First-principles data

Calculations on BeO (space group P4_2/mnm) (+1.2% biaxial strain in the (001) plane) with DD-PBE0 yield a computed minimum vertical band gap of 10.51 eV. Measurements on unstrained BeO (wurtzite, P63mc) find a band gap of 10.6 eV.